With r²SCAN+D3(BJ), we obtain for VF2Cl2 (space group P2/c) (remark: without LO-TO splitting) a highest zone-center phonon frequency of 615 cm-1.
Calculations on wolframite-type nickel molybdate (+2.4% uniaxial strain along [100], other dimensions held) with HSE06 (remark: not the ground state) yield a largest spin moment on one atom of 1.758 μB, an energy relative to the unstrained cell of 4.452 meV/atom and a uniaxial stress, positive in tension of 5.549 GPa. As measured, unstrained NiMoO4 (C2/m) has an ordered moment of 1.62 μB (for Ni, 1.5 K, neutron powder diffraction).
Calculations on SrCO3 (space group R3m) with PBE0-1/3 yield a calculated smallest direct gap of 8.084 eV.
With MACE-MPA-0 (machine-learned potential), we obtain for monoclinic LuO8Ta2Y (space group C2) a bulk modulus of 158 GPa.
With PBEsol, we obtain for monoclinic Br2CsFSn (space group P21/m) (at 6 GPa) (remark: doubtful: two programs disagree under PBEsol) a lowest optical phonon at the zone centre (negative if imaginary) of 48.27 cm⁻¹.
Calculations on tetragonal GeMo3Si2 (space group P4/mmm) with PBEsol yield a bulk modulus of 218 GPa.
With r2SCAN, we obtain for trigonal Al3Cu2 (space group P-3m1) a volume of 15 Å³/atom.
Calculations on tetragonal GaInN2 (space group I-42d) (+0.5% biaxial strain in the (001) plane) with GFN1-xTB (tight binding) yield an energy relative to the unstrained cell of 0.278 meV/atom and a mean in-plane stress, positive in tension of 0.607 GPa.
Calculations on tetragonal FNa2RbTe (space group P4/mmm) with HSE06 yield a volume of 26 Å³/atom.
With TM, we obtain for monoclinic HgMg3SeTe3 (space group Pm) a mean electron effective mass of 0.13 m_e.
With r2SCAN, we obtain for monoclinic Mo5W3 (space group C2) a density of states within about 0.2 eV of the Fermi level of 0.504 states/eV per atom.
With PET-OMat-S (machine-learned potential), we obtain for rhombohedral Al5As2BiP2 (space group R3m) a formation energy of -0.4 eV/atom.
Calculations on rhombohedral AgBaBr6CaNa (space group R3) with r2SCAN yield a formation energy of -2.0 eV/atom.
Calculations on trigonal AgS2Sc (space group P-3m1) with LDA yield an elastic Debye temperature of 304.7 K.
With r2SCAN, we obtain for tetragonal Ca2Sb (space group P4/nmm) (remark: doubtful) a resistivity from phonons at 300 K (in the basal plane) of 111.9 μΩ cm, a resistivity from phonons at 300 K (along c) of 399.7 μΩ cm, an electron-phonon coupling constant λ of 0.487 and an electrons' mean free path at 300 K of 2.602 nm.
With SevenNet-l3i5+D3(BJ) (machine-learned potential), we obtain for monoclinic Hf2PtSSe3Te2 (space group Cm) (+1% biaxial strain in the (001) plane) (remark: without LO-TO splitting) a highest zone-center phonon frequency of 295 cm-1.
With HSE06, we obtain for hexagonal InMg3 (space group P63/mmc) a calculated band gap of 0.0 eV. Measurements on InMg3 (AuCu3 type, Pm-3m) find a band gap of 0 eV (a metal, no gap).
With PBEsol, we obtain for orthorhombic BrCl3Cs2I2Pb2 (space group Amm2) (remark: without LO-TO splitting) a highest zone-center phonon frequency of 218 cm-1.
With PET-OMAD-S+D3(BJ) (machine-learned potential), we obtain for rhombohedral Al4As2InP3 (space group R3m) (remark: without LO-TO splitting) a highest zone-center phonon frequency of 466 cm-1.
Calculations on Ti3MgN2 (space group P63/mmc) with PBEsol yield a volume of 13 Å³/atom.
Calculations on tetragonal Ga4HfSc3Ta4 (space group I4mm) (-3% uniaxial strain along [100]) with r²SCAN+D3(BJ)-ATM yield a volume of 19 Å³/atom.
With r2SCAN, we obtain for tetragonal Cu2GaInS4 (space group I-4) (+5.4% shear strain between [001] and [110]) (remark: without LO-TO splitting) a highest zone-center phonon frequency of 347 cm-1.
With PBEsol, we obtain for tetragonal Al4ScV2 (space group I4/mmm) a volume of 16 Å³/atom.
Calculations on BaMg2Zn2 (space group C2/m) with HSE06 yield a formation energy of -0.1 eV/atom.
Calculations on orthorhombic GaPtSrY (space group Amm2) with HSE06 yield a calculated band gap of 0.0 eV.
With r2SCAN, we obtain for rhombohedral In2NV2 (space group R-3m) (remark: doubtful: two programs disagree under PBEsol) a lattice constant a of 3.158 Å and a lattice constant c of 27.30 Å.
Calculations on rhombohedral MgRh5 (space group R32) (+1.2% biaxial strain in the (0001) plane) with PET-OMat-S (machine-learned potential) yield an energy relative to the unstrained cell of 4.501 meV/atom and a mean in-plane stress, positive in tension of 4.080 GPa.
Calculations on trigonal Al2In4P3Sb3 (space group P3m1) (+1.6% uniaxial strain along [11-20], other dimensions held) with r2SCAN yield an energy relative to the unstrained cell of 2.115 meV/atom and a uniaxial stress, positive in tension of 1.538 GPa.
Calculations on CsAuS (space group Cmcm) with evGW0@PBEsol yield a calculated smallest direct gap of 3.328 eV.
With optB88-vdW, we obtain for cubic NaSbSr (space group F-43m) a calculated band gap of 1.6 eV.
Calculations on In3Al2P2Sb3 (space group R3m) with r2SCAN (remark: without LO-TO splitting) yield a highest zone-center phonon frequency of 416 cm-1.
Calculations on orthorhombic Cs2Pd2PtSe4 (space group Fmmm) with MACE-MPA-0 (machine-learned potential) yield a volume of 31 Å³/atom.